high-k/metal gate stack of TiC, 2.8 nm HfO$_2$ and 0.4 nm interfacial SiO$_2$ with 3 Ta at the cap plane, 3 atom(s) missing from the O plane and 4 missing from the contact plane by our DFT code (r²SCAN) → threshold voltage (Vt) 0.351 V, log₁₀ J$_g$ -7.00 A/cm², 2D carrier density in the channel 5.64 10¹²/cm², EWF 4.55 eV
LaAlSi$_2$(0001) surface (space group No. 164) by DFT (r2SCAN) → energy barrier for dissociating gaseous H$_2$ on the surface (r²SCAN) 0.81 eV, r2SCAN TS energy for H$_2$ dissociation relative to the gas-phase molecule and clean surface 0.81 eV, E$_{FS}$(H$_2$ dissociation, adjacent fragments, r²SCAN) 0.25 eV
Ba3AuN (space group Pm-3m), (211) surface by r²SCAN+rVV10 → WF 2.28 eV
SrCu(0001) surface (space group No. 194) by r²SCAN+rVV10 → surface formation energy 0.38 J m⁻²
Pt2AuGa (space group P2/m) by DFT (r2SCAN) → calculated energy gap 0.00 eV
rhombohedral GeTe by DFT (r2SCAN) → calculated density 5.94 g/cc, E$_{hull}$ (compound itself excluded from the hull) 36 meV/atom, cohesive energy of the solid 3.10 eV atom⁻¹; vs measured: density = 6.14 g/cm³, cohesive energy = 589 kJ/mol (heats of formation)
K$_6$CuBiO$_2$ (space group No. 65) by hybrid DFT (HSE06) → calculated energy gap 1.24 eV
LaRu$_2$B$_2$ (space group No. 70) by DFT-PBE → net magnetic moment μ 0.00 μB/atom
GaSe, doped with 10^18.65 cm⁻³ P and 10^16 cm⁻³ O, grown at 400 °C with anion share 1 by VASP (PBEsol with hybrid band edges) → log10 of the free hole concentration p in cm⁻³ 16.68, acceptor ionization energy 0.273 eV, log₁₀ of the charge carried by compensating defects in e per cm³ 16.46, chemical potential excess over saturation 0.815 eV
Na$_7$O$_2$Cl$_3$ (space group No. 139) by DFT (r2SCAN) → average volume per atom 18.8 Å3/atom
Ba$_2$Sc$_2$O$_5$ (space group No. 46), compare: mixture by DFT-PBEsol → GGA-PBEsol atomic volume 15.94 Å3/atom, E$_{form}$ at the PBEsol level -3.223 eV atom⁻¹
HgAl$_2$O(BO$_3$)$_2$(10-14) surface (space group No. 155) by r²SCAN+rVV10 → E$_{vac}$ − E$_{CBM}$ with the slab's XC functional 4.66 eV, IP from the functional used for the slab 7.71 eV
Be$_3$Ga$_7$AlI$_{16}$ (space group No. 1) by hybrid DFT (HSE06) → calculated energy gap 2.96 eV
CN|Ge1Si1Ge4|CN with 20×10¹² electrons per cm² by our DFT code (LDA, rigid bands) → Stark-effect gap shift ΔE$_g$ -135 meV
Sr3BN3 (space group P63/m) by hybrid DFT (HSE06) → calculated energy gap 1.52 eV
WC-type RuB by DFT (r2SCAN) → calculated density 9.24 g/cc, E$_{hull}$ (compound itself excluded from the hull) -58 meV/atom, cohesive energy of the solid 6.60 eV atom⁻¹, electronic density of states at the Fermi level N(E$_F$) 0.25 per eV per atom
Nb$_4$AlSn$_2$Si (space group No. 140) by DFT (r2SCAN) → net magnetic moment μ 0.00 μB/atom
Ca$_2$AlNbO$_6$ (space group No. 148) by hybrid DFT (HSE06) → calculated energy gap 5.03 eV
calcite CaCO3 (space group R-3c) by r²SCAN+rVV10 → average volume per atom 12.1 Å3/atom; vs measured: volume = 12.27 Å³/atom (diffraction)
SrAlSiH(11-20) surface (space group No. 156) by r²SCAN+rVV10 → surface formation energy 1.13 J m⁻²
Ir2GaB2 (space group I4/mmm), (001) surface by DFT-PBE → WF 4.34 eV
ilmenite-type MgSnO$_3$ by DFT (r2SCAN) → formation energy -2.31 eV atom⁻¹
NiGeTe (space group No. 29) by DFT (r2SCAN) → net magnetic moment μ 0.00 μB/atom
Ti2Rh (space group I4/mmm), (101) surface by DFT-PBE → surface formation energy 2.25 J m⁻²